[PBE+D3(BJ)] SbBr3 (C2/m), 2D sheet, 4-layer: theoretical band gap = 2.25 eV
[r2SCAN+rVV10] CrB-type SrSi, (001) face, d_slab = 10.1 Å: theoretical band gap = 0.00 eV
[rev-vdW-DF2] 1T-TaS2 (P-3m1), sheet, 3 layers: theoretical band gap = 0.00 eV
[HSE] ordered Al0.6In0.4P0.6Sb0.4 (Cm): theoretical band gap = 1.75 eV
[GW (G0W0@PBE)] Ga3AlO6 (R3): theoretical band gap = 5.40 eV [expt.: Al0.5Ga1.5O3 (alloy, monoclinic beta, C2/m): band gap = 5.15 eV (film, XPS energy loss onset)]
[HSEsol] GeSiN2O (Cm): theoretical band gap = 4.81 eV
[GGA-PBEsol] ordered Sc0.5In0.5N (C2/m): theoretical band gap = 1.24 eV
[optB88-vdW] YB6 (Pm-3m), (111) face, d_slab = 11.8 Å: theoretical band gap = 0.00 eV
[GGA-PBEsol] NaMo3Se3 (P63/m): theoretical band gap = 0.00 eV
[HSEsol] NaYF4, (11-20) thin film, thickness ≈ 8 Å, indexed as {110} in the underlying cubic cell: theoretical band gap = 7.95 eV
[SCAN] monoclinic Cu2SnS3, (010) face, d_slab = 17.1 Å: theoretical band gap = 0.15 eV
[GGA-PBEsol] B2SbAs (R3m): theoretical band gap = 0.55 eV
[r2SCAN+D3(BJ)-ATM] CdI2-type H2ZnO2, 2D sheet, 2-layer: theoretical band gap = 2.99 eV
[HSE] Pd3Pt5Se8 (P1): theoretical band gap = 0.66 eV
[WC] TiNb3C2N2 (P-6m2), (11-20) face, d_slab = 7.6 Å: theoretical band gap = 0.00 eV
[RPBE] ordered In0.5Al0.5YN2 (P3m1), (11-20) face, d_slab = 3.6 Å: theoretical band gap = 1.77 eV
[WC] TiN, (110) thin film, ca. 8 Å thick, outermost titanium exchanged for tantalum: theoretical band gap = 0.00 eV
[DFT-LDA] GeBi2Te4 (R3m), 2D sheet, 1 monolayer: theoretical band gap = 0.37 eV [expt.: bulk GeBi2Te4 (R-3m): band gap = 0.2 eV]
[GGA-PBE] TiWO4 (P-421m), (001) face, d_slab = 11.6 Å: theoretical band gap = 0.00 eV
[HSE] Sb2Te3 (R-3m), 2D sheet, 2-layer: theoretical band gap = 0.58 eV [expt.: bulk Sb2Te3 (R-3m): band gap = 0.3 eV (300 K)]
[r2SCAN+rVV10] ordered As2S1.5Se1.5 (Cm), 2D sheet, 1 monolayer: theoretical band gap = 1.16 eV [expt.: bulk As2S1.5Se1.5 (amorphous): optical gap = 2.0 eV]
[GGA-PBEsol] ordered K0.5Na0.5I (R-3m), (11-20) face, d_slab = 4.7 Å: theoretical band gap = 3.70 eV
[HSE06@PBE] vacancy-ordered double perovskite Cs2TeCl6 (Fm-3m), (111) surface, 12.1 Å film: theoretical band gap = 3.50 eV [expt.: bulk Cs2TeCl6 (Fm-3m): optical gap = 3.15 eV (powder, 300 K, UV-vis absorption)]
[GGA-PBE] ZnScGaO4 (Imma): theoretical band gap = 2.57 eV
[GGA-PBE] PtGe2 (Pnnm), (010) surface, 12.4 Å film: theoretical band gap = 0.00 eV [expt.: bulk PtGe2 (Pnnm): band gap = 0 eV (metallic, no gap)]
[HSE06@PBE] Ge3Sn2SiN8 (C2): theoretical band gap = 2.37 eV
[GGA-PBE] Ge2SiN4 (P21/m), (010) surface, 4.6 Å film: theoretical band gap = 0.50 eV
[rSCAN] α-Ga2O3 (R-3c), (0001) surface, 9.1 Å film: theoretical band gap = 3.22 eV [expt.: bulk Ga2O3 (α, corundum, R-3c): band gap = 5.1 eV]
[HSE06@PBE] BaSrBiNbO6 (I-4): theoretical band gap = 3.51 eV
[HSE06@PBE] Y2O3 (R-3c), (0001) face, d_slab = 10.1 Å: theoretical band gap = 3.79 eV [expt.: bulk Y2O3 (Ia-3): band gap = 5.6 eV (approximate)]
[PBE+D3] 1H-CaAlSi (P-6m2), (11-20) face, d_slab = 10.5 Å: theoretical band gap = 0.00 eV [expt.: bulk CaAlSi (P-6m2): band gap = 0 eV (a metal, no gap)]
[vdW-DF-cx] Bi4InSbTe9 (Cm), sheet, 1 layer: theoretical band gap = 0.65 eV